Calculated properties

formula	symmetry	case	measured	functional	remark	result
HfInSe$_{2}$ (11$\bar{2}$0) surface	R3m, no. 160	5.4 Å thin film	-	r²SCAN	-	calculated band gap 0.00 eV
Ti$_{4}$IrCu (110) surface	P4/mmm, no. 123	4.2 Å thin film	-	r2SCAN+SOC	-	work function 4.13 eV
Rb3TaS2Se2	Fmm2	neutral Xe interstitial, 32-atom cell	-	DD-r2SCANH	-	calculated widest gap near the Fermi level 4.380 eV; calculated gap between filled and empty levels 4.380 eV
K$_{8}$CaSe$_{9}$	P1, no. 1	near configuration	-	LDA	doubtful: it includes the strain energy of another functional's geometry	interaction energy of the pair (negative for attraction) -0.113 eV
Na5HCl4	R-3m	-	-	PET-OMat-S+D3(BJ) (machine-learned potential)	-	lowest optical phonon at the zone centre (negative if imaginary) 55.46 cm⁻¹
Sc$_{2}$ZrGa$_{2}$ (100) surface	P4/mbm, no. 127	11.4 Å thin film	-	HSE06	doubtful: it includes the strain energy of another functional's geometry	surface energy 1.69 J/m²
RhAgP$_{2}$O$_{8}$	C2/m, no. 12	neutral phosphorus vacancy ($\mathrm{V_{P}}$), supercell size: 36 atoms	-	GGA-PBEsol	-	density of states within about 0.4 eV of the Fermi level 0.389 states/eV per atom; spin polarisation near the Fermi level 4.31 %; net spin moment of the cell 1.264 μB; largest spin moment on one atom 0.510 μB
Rh$_{2}$Ge	-	slab model of the (100) surface, approx. thickness 11 Å, Co instead of the outermost Rh	-	r²SCAN	-	density of states within about 0.2 eV of the Fermi level 0.662 states/eV per atom; spin polarisation near the Fermi level -8.31 %; largest spin moment on one atom 1.984 μB
6H-BaFeO$_{3}$	-	-	-	N12	-	density of states within about 0.4 eV of the Fermi level 0.292 states/eV per atom; spin polarisation near the Fermi level -54.64 %; largest spin moment on one atom 3.446 μB
spinel Ni$_{2}$GeO$_{4}$	-	gold-for-germanium substitution ($\mathrm{Au_{Ge}}$), site fraction 1/4	-	MS-PBEl	doubtful	net spin moment of the cell 13 μB; largest spin moment on one atom 1.558 μB
Ba$_{2}$SrCaTe$_{4}$	P2/m, no. 10	-	-	TM	-	hole mass (harmonic mean over directions) 0.404 m_e
MoFe2B4	Immm	(001) surface, 6.3 Å film	-	PET-OMat-S (machine-learned potential)	-	surface energy 2.40 J/m²
cubic MgO$_{2}$	-	titanium-for-magnesium substitution ($\mathrm{Ti_{Mg}}$), site fraction 1/16	MgO2 (Pa-3): optical gap 4.41 eV (nanostructure, UV-Vis absorption)	HSEsol	-	calculated widest gap near the Fermi level 3.736 eV; calculated gap between filled and empty levels 2.535 eV; net spin moment of the cell 2 μB; largest spin moment on one atom 1.227 μB
TiCo (001) surface	Cmcm, no. 63	7.9 Å thin film	-	HSE12	-	density of states within about 0.2 eV of the Fermi level 0.296 states/eV per atom
GeAs2Te4	R-3m	Ru substituting for Ge, 1 in 4	-	rVV10	-	calculated gap between filled and empty levels 0.170 eV
IrCoNi2Al4	I4mm	-	-	r²SCAN	-	density of states within about 0.4 eV of the Fermi level 0.475 states/eV per atom